Computed values

We ran r2SCAN+rVV10 on Ba2 Cr1 O6 Ru1 [Fm$\bar{3}$m] and found that its atomic volume is 12.4 Å^3/atom.
We ran r2SCAN+rVV10 on ordered BSe$_{0.5}$S$_{0.5}$ [R$\bar{3}$m] and found that its computed energy band gap is 1.92 eV.
We ran GGA-PBE on Cu1 P2 Y1 [P4/nmm] and found that its calculated density is 5.25 g/cc, its energy above the convex hull of competing phases is 13 meV/atom, its cohesive energy of the solid is 4.57 eV atom⁻¹ and its DOS(E$_F$) is 0.23 per eV per atom.
We ran DD-RSH-CAM on K2 O4 S1 [P6$_3$mc] and found that its computed energy band gap is 9.95 eV.
We ran GGA-PBE on Ga2 Pt1 Rh1 [Fm$\bar{3}$m] and found that its magnetic moment per atom is 0.00 μ_B/atom.
When Cl3 V1 [R$\bar{3}$c] is calculated with r2SCAN+rVV10, the atomic volume is 20.7 Å^3/atom. Experiment gives Cl3 V1 (R-3) a volume of 22.62 Å³/atom (diffraction).
We ran GGA-PBE on B1 Zr1 [Pmmm] and found that its calculated density is 6.28 g/cc, its energy above the convex hull of competing phases is 46 meV/atom, its cohesive energy of the solid is 6.94 eV atom⁻¹ and its DOS(E$_F$) is 0.43 per eV per atom. Experimentally, B1 Zr1 (cubic, Fm-3m) has a density of 6.7 g/cm³ (theoretical density).
We ran PET-MAD, Reuss's bound at 300 K (on a structure that the potential relaxed and DFT didn't) on C1 Cd1 N2 [R$\bar{3}$m] and found that its Reuss-averaged bulk modulus B$_R$ at 300 K (ML potential) is 80 GPa.
When RbCuZrS3 [Cmcm] is calculated with r²SCAN, the atomic volume is 22.7 Å^3/atom.
We ran r²SCAN on Lu1 Ni2 Si1 [P6$_3$/mmc] and found that its magnetic moment per atom is 0.00 μ_B/atom.
When CsYCdSe3 [Cmcm] is calculated with r²SCAN, the enthalpy of formation is -1.61 eV atom⁻¹.
We ran r²SCAN on Lu2 O6 Sc1 Yb1 [R3] and found that its largest site-resolved magnetic moment is 0.93 μB, its magnetisation μ$_{0M}$ is 0.09 T and its magnetic energy difference ΔE = E$_{other}$ − E$_{FM}$ (lowest-energy other order) is 0.0 meV per magnetic atom.